Calculations on hexagonal Au3In (P-6m2, hexagonal) with PBEsol yield a heat of formation of 0.00 eV per atom.
With PBEsol, we obtain for cubic rubidium chloride (RbCl) (Fm-3m, cubic) (on the lattice of KCl) a static dielectric constant κ of 4.4. Experimentally, unstrained RbCl (Fm-3m) has a static permittivity of 4.91 (single crystal, 298 K).
With HSE03, we obtain for an ultrathin sheet of PtSnTe4 (+2.4% biaxial strain in its plane) a calculated band gap of 0.25 eV.
With PBEsol, we obtain for trigonal SeTe2Zn3 (P3m1, trigonal) (-1% biaxial strain in the (0001) plane) a hole effective mass (harmonic mean over directions) of 0.228 mₑ, an energy relative to the unstrained structure of 1.990 meV atom⁻¹ and an average in-plane stress (tensile positive) of -1.135 GPa.
Calculations on cubic CdI3K (Pm-3m, cubic) with PBEsol yield a V/N of 40.2 Å^3/atom.
Calculations on monoclinic Ag3Mo2Ni3 (Pm, monoclinic) (+1.5% shear strain between [010] and [100]) with PBEsol yield a mean NN distance of 2.525 Å, a minimum first-shell distance around Ag of 2.599 Å and a longest Ag–X distance (X = first-shell neighbor) of 2.930 Å.
Calculations on monoclinic GeMgN4SiSn (Cm, monoclinic) (+2% biaxial strain in the (001) plane) with LDA (remark: doubtful) yield a hole effective mass (harmonic mean over directions) of 0.647 mₑ.
Calculations on tetragonal tellurium diiodide (TeI2) (P4_2/mnm, tetragonal) (at 1 GPa) with LDA yield a V/N of 40.9 Å^3/atom.
With PBEsol, we obtain for trigonal AlAs3In2 (P3m1, trigonal) a calculated band gap of 0.20 eV.
With PBE, we obtain for hexagonal ordered K0.5Li0.5Te (P6_3/mmc, hexagonal) (remark: doubtful: the gap is so narrow that the bands may be crossed or inverted) a calculated band gap of 0.06 eV.
Calculations on orthorhombic GeNi3Si (Cmcm, orthorhombic) (+1.5% shear strain between [001] and [100]) with LDA yield a calculated band gap of 0.00 eV.
With MACE-MPA-0 (machine-learned potential), we obtain for monoclinic Fe6GaZn (P2/m, monoclinic) a lowest optical phonon frequency at Γ (imaginary shown as negative) of 53.39 cm⁻¹.
With optB88-vdW, we obtain for α-W2C (P-3m1) (+1.6% biaxial strain in the (0001) plane) a calculated band gap of 0.00 eV. Measurements on unstrained W2C (orthorhombic, Pbcn) find a band gap of 0 eV (metallic, no gap).
Calculations on trigonal CPbSiSn (P3m1, trigonal) with r2SCAN (remark: doubtful: it includes the strain energy of another functional's geometry) yield a heat of formation of 0.48 eV per atom.
With PBE, we obtain for orthorhombic ordered GeS0.75Se0.25 (Cmmm, orthorhombic) a lowest optical phonon frequency at Γ (imaginary shown as negative) of -125.9 cm⁻¹.
Calculations on orthorhombic ordered PtGe0.5Si0.5 (Pmc2_1, orthorhombic) (+2.25% shear strain between [100] and [001]) with PW91 yield a density of states within about 0.2 eV of the Fermi energy of 0.248 states/eV per atom.
With PBE, we obtain for tetragonal O5VW (I4mm, tetragonal) a density of states within about 0.2 eV of the Fermi energy of 0.335 states/eV per atom.
Calculations on rhombohedral ordered Zr0.5Hf0.5O2 (R-3m, rhombohedral) with PBEsol yield a static dielectric constant κ of 36.8. When Zr0.5Hf0.5O2 (ferroelectric orthorhombic, Pca21) is measured, the static permittivity is 40 (film, 10 nm, C-V measurement).
Calculations on CuPt-ordered InAs0.5Sb0.5 with rSCAN yield a calculated band gap of 0.00 eV. In the lab, InAs0.5Sb0.5 (alloy, zinc blende, F-43m) shows a band gap of 0.11 eV (film, 5 K, magneto-infrared transmission).
With PBE, we obtain for orthorhombic LiRh3 (Imm2, orthorhombic) (-0.8% biaxial strain in the (100) plane) a V/N of 13.4 Å^3/atom.
With r2SCAN+rVV10, we obtain for tetragonal CuO6Pb2Te (I4/m, tetragonal) (+2% biaxial strain in the (001) plane, other dimensions held) a hole effective mass (harmonic mean over directions) of 1.402 mₑ, a largest single-site spin moment (m_max) of 0.686 Bohr magnetons, an energy relative to the unstrained structure of 10.95 meV atom⁻¹ and an average in-plane stress (tensile positive) of 6.492 GPa.
With MACE-MPA-0 (machine-learned potential), we obtain for cubic Co7Si6Ti4 (Im-3m, cubic) (remark: without LO-TO splitting) a highest phonon wavenumber at q = 0 (without LO–TO splitting) of 415 cm⁻¹.
Calculations on rhombohedral MnO6Ti2Zn (R3, rhombohedral) with PBE yield a V/N of 10.8 Å^3/atom.
Calculations on monoclinic ordered W0.5Mo0.5Te2 (Pm, monoclinic) (-3% biaxial strain in the (001) plane) with PBE+D3(BJ) yield a unit-cell edge length a of 6.114 Å, a length of lattice vector b of 3.377 Å, a lattice constant c of 14.03 Å, a calculated density of 9.086 g/cc, a mean NN distance of 2.726 Å and a minimum first-shell distance around Mo of 2.693 Å.